Computed values

With PET-OMat-S (machine-learned potential), we obtain for hexagonal WBiI (P6̄m2) (remark: doubtful: it includes the strain energy of another functional's geometry) an enthalpy of formation of 0.72 eV per atom.

Calculations on orthorhombic TaNbAs₂ (Pmm2) with LAK yield a computed bandgap energy of 0.00 eV.

Calculations on hexagonal HfNbN₂ (P6̄m2) with DFT (PBE) yield an enthalpy of formation of -1.30 eV per atom.

With PBE+D3(BJ), we obtain for trigonal WSTe (P3̄m1) (ε_biax = -1.5% in the (0001) plane) a computed bandgap energy of 0.28 eV.

With DFT-LDA, we obtain for hexagonal K₃Cl₂I (P6̄m2) (external pressure of 6 GPa) an electron effective mass of 0.42 m_0.

Calculations on trigonal Al₅BN₆ (P3m1) (external pressure of 2.5 GPa) with DFT (PBEsol) yield a V/N of 9.6 Å³ per atom.

Calculations on zinc-blende InP (F-43m) (-2% biaxial strain in the (001) plane) with GW (G₀W₀@LDA) yield a computed bandgap energy of 1.03 eV. In experiments on unstrained InP (cubic (-43m), F-43m), the band gap is 1.35 eV.

With HSE06@PBE, we obtain for a two-dimensional structure of BiInSb₄Te₉ (in-plane ε_xx = ε_yy = -1.6%) (remark: doubtful: the k-points may have missed a band edge, or a crossing of bands) an E_vac − E_VBM of 5.02 eV.

With PBE+U, we obtain for Ag14Mn2O9 (P3) a unit cell dimension a of 7.336 Å and a c of 8.782 Å.

Calculations on tetragonal YAlO₃ (I4/mcm) with PW91 yield an electron effective mass of 0.64 m_0.

Calculations on trigonal RuCo (P3m1) with DFT (PBE) yield a mean density of states in a window of roughly ±0.4 eV centred on E_F of 1.134 states/eV per atom, a spin polarisation near the Fermi level of -4.06 % and a largest atomic spin magnetic moment of 1.435 μ_B.

With EAM (force field), we obtain for orthorhombic Fe₂Pt₃Ni₃ (Pmm2) a G_Hill of 49.23 GPa, an E_Hill of 135.9 GPa, a Poisson's ratio ν_H in the Hill approximation of 0.380, a longitudinal acoustic velocity (polycrystalline average) of 4.138 km s⁻¹, a transverse sound velocity v_t of the polycrystalline aggregate of 1.821 km s⁻¹ and an elastic-constant Debye temperature T_D of 265.8 K.

Calculations on rosiaite-type NiSb2O6 (P-31m) with SevenNet-0 (machine-learned potential) yield a lowest zone-center optical phonon frequency (negative if imaginary) of 99.97 cm⁻¹.

Calculations on orthorhombic SnGe₃Te₄ (Cmmm) with SCAN (remark: doubtful: it includes the strain energy of another functional's geometry) yield an enthalpy of formation of -0.06 eV per atom.

Calculations on orthorhombic InNbO₄ (Cmmm) (ε_biax = +3.6% in the (010) plane) with HSE06@PBE yield a computed bandgap energy of 3.82 eV.

Calculations on CdSnO3 (R32) with DFT (r2SCAN) yield a G_Hill of 53.73 GPa, an E_Hill of 145.1 GPa, a second-order elastic constant C11 of 256.2 GPa, a second-order elastic constant C12 of 155.6 GPa and a second-order elastic constant C13 of 106.0 GPa.

Calculations on ZrHfO4 (P21/c) (-0.75% uniaxial strain along [001]) with DFT (PBEsol) yield a largest Hf–ligand distance in the first coordination shell of 2.085 Å and an average transverse strain of 0.282 %.

Calculations on monoclinic TiMoSe₂Te₂ (Pm) with SevenNet-l3i5 (machine-learned potential) (remark: doubtful: it includes the strain energy of another functional's geometry) yield an enthalpy of formation of -0.59 eV per atom.

With DFT (PBEsol), we obtain for orthorhombic Sr₂ZrPbO₆ (Amm2) a computed smallest direct gap of 1.317 eV.

With DFT (PBE), we obtain for monoclinic Hf₃Zr₃Ti₂O₁₆ (C2) a directionally averaged hole effective mass (harmonic mean) of 3.343 m_0.

With SevenNet-l3i5 (machine-learned potential), we obtain for trigonal MgZnTe₂ (P3m1) an enthalpy of formation of -0.67 eV per atom.

With DFT (PBE), we obtain for MgCu2-type ScAl₂ (+1.5% axial strain in the [111] direction) a V/N of 18.4 Å³ per atom.

With DFT (PBEsol), we obtain for δ′-LiAl₃ (Pm3̄m) (-0.75% axial strain in the [111] direction) (remark: without LO-TO splitting) a maximum zone-center phonon frequency (no LO-TO splitting) of 381 cm⁻¹.

Calculations on orthorhombic SrZnO₂ (Pnma) with DFT (PBE) yield a V/N of 14.2 Å³ per atom. Experimentally, it has a volume of 13.90 Å³/atom (diffraction).

With rSCAN, we obtain for dhcp Al (P63/mmc) (at 6 GPa) a V/N of 15.1 Å³ per atom. In the lab, Al (Fm-3m) at ambient pressure shows a volume of 16.60 Å³/atom (diffraction).

With WC, we obtain for cubic AgI (Fm3̄m) a directionally averaged hole effective mass (harmonic mean) of 0.418 m_0.

With PBE+D3(BJ), we obtain for monoclinic As₂Se₃ (C2/m) (ε_biax = +1% in the (100) plane) a unit cell dimension a of 13.18 Å, a length of lattice vector b of 3.785 Å, a c of 9.373 Å, a calculated density of 5.530 g/cm3, a mean nearest-neighbor separation of 2.533 Å and a minimum first-shell coordination distance d_min of Se of 2.457 Å. In the lab, As2Se3 (C2/m) shows a = 13.37, b = 3.73, c = 9.31 Å (powder, diffraction, on the paper's own axes). In the lab, unstrained As2Se3 (monoclinic, P21/c) shows a density of 4.85 g/cm³ (single crystal, 293 K).

With DFT (PBEsol), we obtain for orthorhombic Fe₄Ni (Fmmm) a V/N of 10.8 Å³ per atom.

Calculations on beta-cristobalite SiO₂ (I4̄2d) with HSE06+D3(BJ) yield a computed bandgap energy of 7.52 eV. Experimentally, SiO2 (α-quartz, P3121) has a band gap of 8.9 eV.

Calculations on rhombohedral WO₃ (R3̄c) with PBE0@PBE yield a computed smallest direct gap of 2.729 eV. In the lab, WO3 (P21/c) shows a smallest direct gap of 3.5 eV (direct optical gap, photoelectrochemical).

With MACE-MPA-0 (machine-learned potential), we obtain for tiemannite (HgSe) a G_Hill of 13.29 GPa, an E_Hill of 35.90 GPa, a second-order elastic constant C11 of 48.88 GPa, a second-order elastic constant C12 of 35.49 GPa, a second-order elastic constant C44 of 20.99 GPa and a Poisson's ratio ν_H in the Hill approximation of 0.350. As measured, HgSe (F-43m) has a shear modulus of 14.8 GPa (isotropic average of measured elastic constants), a C11 of 62.2 GPa (ultrasonic wave velocities), a C12 of 51 GPa (single crystal), a C44 of 22 GPa (cubic) and a Poisson's ratio of 0.361 (isotropic average of measured elastic constants).

Calculations on a two-dimensional structure of TlBr (in-plane ε_xx = ε_yy = +0.8%) with PW91 yield an electron affinity (EA) of 2.53 eV.